Simulation summary

Calculations on Sc₃Zr₃TaN₈ (scandium zirconium tantalum nitride) (R-3m) with DFT (r2SCAN) yield an Im ε_inter at ħω = 0.5 eV of 3.7, an Im ε_inter at ħω = 0.75 eV of 1.1, an Im ε_inter at ħω = 1 eV of 1.4, an Im ε_inter at ħω = 1.25 eV of 4.1, an Im ε_inter at ħω = 1.5 eV of 1.7 and an Im ε_inter at ħω = 2 eV of 0.61.
Calculations on Ca2PdCu4Ge3 (P-4m2) with DFT (r2SCAN) yield a L* (CIELAB colour) of 80, a CIE 1976 a* coordinate of 5, a color parameter b* of 10 and a chroma in the CIE L*a*b* colour space of 11.
Calculations on Y₂CuZn₇ intermetallic (P-4m2) with DFT (r2SCAN) yield a bulk modulus B of 88 GPa.
With r2SCAN+rVV10 shifted to the HSE06 gap, we obtain for Ag3SbBr2Cl6 (C2/m) a principal refractive index at 589 nm (axis inclined 26° to c) of 0.81, a real part of the refractive index for E ∥ b at 589 nm of 1.11 and a refractive index n at 22° from [100] (λ = 589 nm) of 1.98.
With DFT (r2SCAN), we obtain for C14 FeBe₂ a N(EF) of 0.27 per eV per atom.
Calculations on La₂CrVS₆ (lanthanum chromium vanadium sulfide) (P2₁/c) with DFT (r2SCAN) yield an average Bader volume of La of 20.0 Å3, an average Bader volume of Cr of 9.8 Å3, an average Bader volume of V of 9.9 Å3 and an average Bader volume of S of 24.5 Å3.
Calculations on Hg₃VSe₂F₆ (C2/m) with r2SCAN+U+rVV10 shifted to the HSE06 gap yield an absorption threshold for vertical transitions at α = 1 μm⁻¹ of 4.60 eV, a calculated absorption onset relative to the band gap of 1.41 eV, an absorption threshold for vertical transitions at α = 10 μm⁻¹ of 5.04 eV, a 589 nm absorption coefficient due to k-conserving transitions of 0.00 per μm and a limiting efficiency of a 0.5-micrometre-thick solar cell based on the direct absorption spectrum of 0.6 %.
With DFT (r2SCAN), we obtain for CaSbO₂I (P2₁/m) an electric field gradient Vzz at Ca of -2.83 ×10²¹ V/m², an EFG asymmetry parameter η at the Ca site of 0.27, an absolute value of the nuclear quadrupole coupling constant of calcium of 2.79 MHz, a highest NQR transition frequency for Ca of 0.594 MHz, an electric field gradient Vzz at Sb of -32.5 ×10²¹ V/m² and an EFG asymmetry parameter η at the Sb site of 0.60.
With hybrid DFT (HSE06), we obtain for CsMg₄AsP₂ (P4/mmm) a calculated direct gap Eg^dir of 2.04 eV and a bandgap calculated with spin–orbit coupling (SOC) of 1.85 eV.
With r2SCAN + SOC, we obtain for BiCuOS (P4/nmm) an electronic band gap at the r2SCAN+SOC level of 0.37 eV. As measured, BiCuOS (P4/nmm) has a band gap of 1.07 eV (powder, infrared diffuse reflectance).
Calculations on Co₂PdPt₆ intermetallic (C2/m) with DFT (r2SCAN) yield a m(Co) of 2.29 μ_B and a m(Pd) of 0.31 μ_B.
With DFT (r2SCAN), we obtain for Cu₆AlO₈Cl (R-3m) a plasma frequency ωp of 0.76 eV, a root-mean-square Fermi velocity of 1.68 ×10⁵ m/s, a product of electrical resistivity ρ and carrier mean free path λ of 154 ×10⁻¹⁶ Ω m², a minimum plasma energy ħω_p of 0.63 eV, a largest principal value of ωp of 0.82 eV and a figure of merit ρλ along the optimal transport axis of 137 ×10⁻¹⁶ Ω m².